PBE gives a neutral V<sub>Se</sub> center in FeGa<sub>2</sub>Se<sub>4</sub> (P-42m) (28-atom cell) an electronic density of states near the Fermi level (within about 0.4 eV) of 0.359 states/eV per atom, a spin polarization near the Fermi level of 5.52 %, a total spin magnetic moment of the cell of 0.419 μB and a largest local spin magnetic moment μ<sub>spin</sub> of 3.185 μB.
r2SCAN predicts that a Ta<sub>Zr</sub> center in HfZrN (Pmn2<sub>1</sub>) (1 in 8) has an electronic density of states near the Fermi level (within about 0.4 eV) of 0.396 states/eV per atom.
LDA gives an As<sub>S</sub> center in TaMoSSe<sub>3</sub> (P3m1) (1 in 4) an electronic density of states near the Fermi level (within about 0.4 eV) of 0.377 states/eV per atom.
PET-OMat-S+D3(BJ) (machine-learned potential) predicts that an isolated sheet of ordered In<sub>0.5</sub>Ga<sub>0.5</sub>Se (P6<sub>3</sub>mc) (3 layers) has an energy of cleavage of 0.31 J/m2.
MEAM (force field) gives the (001) face of Mn (Fm-3m) (3.5 Å film) a specific surface energy of 1.45 J/m2.
PBE gives the (110) face of TiMg (Pm-3m) (11.8 Å film) an electronic density of states near the Fermi level (within about 0.2 eV) of 1.484 states/eV per atom.
rSCAN predicts that ordered Sn<sub>0.125</sub>Ge<sub>0.875</sub>Se<sub>0.625</sub>S<sub>0.375</sub> (Pm) has a calculated band gap of 0.94 eV.
PBEsol predicts that a neutral Se vacancy (3-fold site) in HAlSe2 (Pnma) (32-atom cell) has a mean outward relaxation of the nearest neighbours around the defect of -1.721 Å and a largest displacement of a host atom of 1.984 Å.
RPBE gives a (10-10)-oriented film of SnCu (about 11 Å thick, with Ti for the outermost Sn) a workfunction of 4.39 eV.
r2SCAN predicts that ordered Sn<sub>0.5</sub>Ge<sub>0.5</sub>O<sub>2</sub> (Cmmm) has a calculated lowest direct band-gap energy E<sub>dir</sub> of 1.285 eV.
PBEsol gives body-centered cubic V a lattice parameter a of 2.958 Å, a D<sub>calc</sub> of 6.536 g/cm³, an average nearest-neighbor distance of 2.562 Å and a minimum distance between any two atoms of 2.562 Å. In the lab, it shows a = 3.027 Å (polycrystal, grazing-incidence X-ray diffraction) and a density of 5.96 g/cm³ (bcc, 293 K).
r2SCAN+SOC gives ordered Hf<sub>0.5</sub>Zr<sub>0.25</sub>Ti<sub>0.25</sub>O<sub>2</sub> (I-4) an average volume per atom of 10.9 A^3/atom.